Simulation summary

| formula | symmetry | system | functional | remark | result | lab value |
|---|---|---|---|---|---|---|
| spinel Sn₃N₄ | Fd3̄m | at 6 GPa | GLLB-SC | doubtful | hole mass (harmonic mean over directions) 1.326 m_e | - |
| cubic CsPbBr3 | Pm-3m | - | r²SCAN+D3(BJ) | - | hole mass (harmonic mean over directions) 0.162 m_e; shear modulus (Hill average) 9.65 GPa; Young's modulus (Hill average) 25.29 GPa; elastic constant C11 53.16 GPa; elastic constant C12 6.76 GPa | CsPbBr3 (Pnma): hole mass = 0.26 m_e (angle-resolved photoelectron spectroscopy), Young's modulus = 15.8 GPa |
| Al4As3Sb | P3m1 | - | AM05 | - | hole mass (harmonic mean over directions) 0.260 m_e | - |
| PbSbS₂Br | C2/m | - | PBEsol | - | hole mass (harmonic mean over directions) 0.738 m_e; shear modulus (Hill average) 15.73 GPa; Young's modulus (Hill average) 40.59 GPa; Poisson's ratio (Hill average) 0.290; longitudinal speed of sound in a polycrystal 3.056 km/s | - |
| wurtzite MgO | P6₃mc | - | PBEsol | - | hole mass (harmonic mean over directions) 0.974 m_e | - |
| Pb₂Ba₃O₇ | I4/mmm | - | LDA | doubtful | hole mass (harmonic mean over directions) 1.068 m_e | - |
| YScO3 | P2/m | +1% biaxial strain in the (001) plane | LDA | - | hole mass (harmonic mean over directions) 0.874 m_e | - |
| orthorhombic GeSe | - | uniaxially strained by -1.5% along [001] | MS2 | - | hole mass (harmonic mean over directions) 0.322 m_e | - |
| Cd3MgS3Se | P3m1 | - | PBE | - | hole mass (harmonic mean over directions) 0.399 m_e | - |
| ordered WSe₁.₇₅Te₀.₂₅ | P3m1 | ε_biax = -1.5% in the (0001) plane | PBE+D3(BJ) | - | hole mass (harmonic mean over directions) 1.558 m_e; energy relative to the unstrained cell 6.799 meV/atom; mean in-plane stress, positive in tension -3.579 GPa | - |
| ordered W₀.₅Mo₀.₅Se₂ | C2/m | uniaxially strained by -1.5% along [010] | optB88-vdW | - | hole mass (harmonic mean over directions) 0.899 m_e | - |
| ordered Hf₀.₇₅Zr₀.₂₅O₂ | P4̄m2 | ε_biax = -2% in the (100) plane | PBE | doubtful | hole mass (harmonic mean over directions) 1.566 m_e | - |
| In₂O₃ | P3̄m1 | - | PBEsol | doubtful | hole mass (harmonic mean over directions) 1.354 m_e | - |
| Mg3Sc2N4 | C2/c | on the lattice of Mg3Al2N4 | PBE | - | hole mass (harmonic mean over directions) 0.787 m_e | - |
| tetragonal InLiO₂ | - | ε_biax = -1.2% in the (001) plane | PBEsol | - | hole mass (harmonic mean over directions) 0.931 m_e; energy relative to the unstrained cell 2.309 meV/atom; mean in-plane stress, positive in tension -2.754 GPa | - |
| Zn₂GeSiN₄ | Pc | - | r2SCAN | - | hole mass (harmonic mean over directions) 1.062 m_e | - |
| Pb₇S₄Se₃ | R3m | - | RPBE | doubtful | hole mass (harmonic mean over directions) 0.177 m_e | - |
| Ta₂NiO₆ | P1̄ | - | r2SCAN | - | hole mass (harmonic mean over directions) 4.831 m_e; largest spin moment on one atom 1.629 μB | Ta2NiO6 (P42/mnm): ordered moment = 1.6 μB (for Ni, 1.5 K, neutron powder diffraction) |
| ordered Sn₀.₅Si₀.₅O₂ | C222₁ | - | LDA | - | hole mass (harmonic mean over directions) 2.788 m_e; highest zone-centre vibration of the computed cell 1040 cm⁻¹ | - |
| ordered In₀.₇₅Al₀.₂₅N | Pm | ε_biax = -1.5% in the (001) plane | LAK | - | hole mass (harmonic mean over directions) 0.375 m_e | - |
| TiSnPb₂O₆ | P4mm | - | PBEsol+U | - | hole mass (harmonic mean over directions) 0.629 m_e | - |
| CdSe | P6₃mc | at the lattice parameters of CdS | PBE | - | hole mass (harmonic mean over directions) 0.194 m_e | unstrained CdSe (wurtzite, P63mc): hole mass = 0.63 m_e (density-of-states, valence band v1) |
| ordered Ga₀.₅In₁.₅O₃ | Cm | - | PBE | doubtful | hole mass (harmonic mean over directions) 1.458 m_e | - |
| Sr2OF2 | Cmmm | - | r2SCAN | doubtful | hole mass (harmonic mean over directions) 3.235 m_e | - |